DFT results

Q: What does DFT-r2SCAN give for the (100) surface of Zr4RhGe [I422] (9.8 Å film)?
A: The mean nearest-neighbour distance is 2.707 Å, the slab thickness d between the centres of the outermost atoms is 8.177 Å and the smallest interatomic separation is 2.555 Å.

Q: What does DFT-r2SCAN give for chalcopyrite cadmium silicon arsenide?
A: The V/N is 24.0 Å³/atom.

Q: What does DFT-r2SCAN give for a neutral W vacancy (site 1 of 3) in VWN2 [P3m1] (48-atom cell)?
A: The average DOS within approximately ±0.4 eV of the Fermi level is 0.375 states/eV per atom.

Task: estimate the DFT-HSE06 result for monoclinic InLuSe₂ [#8].
Answer: length of lattice vector a 7.020 Å, cell length b 4.054 Å, unit cell dimension c 8.205 Å, mass density 6.645 g/cm3, mean nearest-neighbour distance 2.936 Å and mean interatomic distance between selenium and its 3 nearest neighbouring atoms 2.827 Å

Task: estimate the DFT-HSE06 result for a (100)-oriented tetragonal BiMgBaF surface [#129] (thickness t = 11.6 Å).
Answer: mean nearest-neighbour distance 2.726 Å, slab thickness d between the centres of the outermost atoms 9.659 Å and smallest interatomic separation 2.490 Å

Task: estimate the r2SCAN+D3(BJ) result for an isolated sheet of hexagonal platinum disulfide (PtS₂) [#186] (layer count 1).
Answer: electron affinity (EA) 4.58 eV

Task: estimate the PBEsol+DMFT result for rhombohedral NiLaO₃.
Answer: long-time d-shell moment in the paramagnet (maximum over sites) 0.574 μB, largest instantaneous d-shell magnetic moment 1.357 μB and quasi-particle mass in units of the bare band mass 2.700

Q: What does DFT-PBEsol give for Fe at the Cu position (next to 7 Cu, 2 Ni and 3 Zn) in triclinic Zn₄Cu₇Ni [#2] (on 1 of 14 sublattice sites)?
A: The average DOS within approximately ±0.4 eV of the Fermi level is 0.401 states/eV per atom, the spin polarization near the Fermi level is -20.21 %, the total spin moment per cell is 3.16 μB and the largest on-site spin moment is 2.634 μB.

Task: estimate the DFT-PBEsol result for V4Mo5 [I4/mmm].
Answer: lowest q = 0 optical phonon frequency ν_opt (minus sign if imaginary) 142.4 cm^-1

Task: estimate the HSEsol result for a (10-11)-oriented hexagonal TaTi₂ surface [#191] (thickness t = 11.3 Å) (remark: doubtful: it includes the strain energy of another functional's geometry).
Answer: surface energy 2.65 J/m2

Q: What does MS-PBEl give for a (100)-oriented monoclinic Pd₃Ca₂Sb₂ surface [#12] (thickness t = 5.0 Å) (remark: doubtful)?
A: The average DOS within approximately ±0.2 eV of the Fermi level is 0.682 states/eV per atom.

Task: estimate the HSE12 result for a (110)-oriented tetragonal Co₃MoTi₄ surface [#123] (thickness t = 6.4 Å).
Answer: average DOS within approximately ±0.2 eV of the Fermi level 0.437 states/eV per atom

Task: estimate the r2SCAN+SOC result for a (10-10)-oriented trigonal CrLiRb₂I₆ surface [#164] (thickness t = 6.8 Å) (remark: doubtful: it includes the strain energy of another functional's geometry).
Answer: surface energy 0.08 J/m2

Task: estimate the DFT-HSE06 result for the (101) surface of Mg2Pt4Pd2B [I4/mmm] (9.3 Å film).
Answer: electron work function 4.97 eV

Task: estimate the DFT (LDA) result for neutral Ge on the Ta site (6-fold site) in monoclinic Ta₃Ti₃Ge₄ [#5] (supercell of 30 atoms).
Answer: average DOS within approximately ±0.4 eV of the Fermi level 0.487 states/eV per atom

Q: What does DFT (LDA) give for the (010) surface of MgZr3Pt2PdAl2 [Amm2] (12.4 Å film)?
A: The electron work function is 3.74 eV.

Task: estimate the DFT (LDA) result for a (100)-oriented tetragonal Ba₄SbTe₂Br surface [#139] (thickness t = 10.3 Å).
Answer: ionization potential (IP) 3.48 eV

Task: estimate the DFT-HSE06 result for tetragonal ScB₄ [#127].
Answer: average DOS within approximately ±0.4 eV of the Fermi level 0.103 states/eV per atom

Task: estimate the HISS result for a (11-20)-oriented rhombohedral Cd₄MgS₃Se₂ surface [#160] (thickness t = 6.3 Å).
Answer: theoretical minimum direct band gap 3.103 eV

Task: estimate the DFT (LDA) result for a (100)-oriented orthorhombic Al₃Ta₂ surface [#43] (thickness t = 4.6 Å).
Answer: electron work function 4.72 eV

Q: What does SevenNet-l3i5 (machine-learned potential) give for monoclinic Mn₅RbS₈ [#12]?
A: The E_f is -0.69 eV/atom.

Q: What does DFT-PBEsol give for a (110)-oriented monoclinic GaTi₃C surface [#12] (thickness t = 5.9 Å)?
A: The theoretical band gap is 0.00 eV.

Task: estimate the DFT-PBEsol result for the (100) surface of HfPd2Cu [Pmmn] (4.5 Å film).
Answer: theoretical band gap 0.00 eV

Task: estimate the DFT-HSE06 result for the (100) surface of MgAg2SiS4 [I-42m] (8.2 Å film).
Answer: surface energy 0.86 J/m2

Task: estimate the AM05 result for neutral Ga on the Ru site in rhombohedral Ga₂RuSc₄Mg [#166] (supercell of 32 atoms).
Answer: average DOS within approximately ±0.4 eV of the Fermi level 0.465 states/eV per atom

Task: estimate the PBEsol+DMFT result for a (010)-oriented orthorhombic PdNb₃ surface [#65] (thickness t = 4.4 Å).
Answer: long-time d-shell moment in the paramagnet (maximum over sites) 0.161 μB, largest instantaneous d-shell magnetic moment 1.773 μB and quasi-particle mass in units of the bare band mass 1.143

Task: estimate the DFT-PBEsol result for O at the B position in hexagonal MoTiB₄ [#191] (on 1 of 16 sublattice sites).
Answer: average DOS within approximately ±0.4 eV of the Fermi level 0.309 states/eV per atom

Q: What does DFT-HSE06 give for Na substituting for Cu in CuBS2 [I-42d] (1 in 10)?
A: The theoretical largest E_g near the Fermi energy is 2.778 eV and the theoretical E_gap (HOMO-LUMO) is 2.778 eV.
In experiments on undoped CuBS2 (I-42d), the band gap is 3.61 eV (powder, UV-Vis diffuse reflectance).

Task: estimate the DFT-r2SCAN result for triclinic SnPb₃S₂Se₂ [#2].
Answer: length of lattice vector a 9.549 Å, cell length b 9.554 Å and unit cell dimension c 11.30 Å

Task: estimate the MS0 result for neutral Ca on the Rb site in rhombohedral rubidium calcium chloride (RbCaCl₃) [#161] (supercell of 40 atoms).
Answer: theoretical largest E_g near the Fermi energy 5.133 eV and theoretical E_gap (HOMO-LUMO) 0.722 eV

Q: What does DFT-r2SCAN give for Ga at the Si position (next to 4 Hf, 2 Si and 3 Zr) in orthorhombic ZrHfSi₂ [#38] (on 1 of 12 sublattice sites)?
A: The length of lattice vector a is 3.744 Å, the cell length b is 3.739 Å, the unit cell dimension c is 9.906 Å, the average distance from the dopant site to its 9 nearest neighbors is 2.729 Å and the lattice volume change on a per-atom basis is 0.695 %.

Q: What does DFT-r2SCAN give for monoclinic Ag₂CuO [#12]?
A: The E_f is -0.16 eV/atom.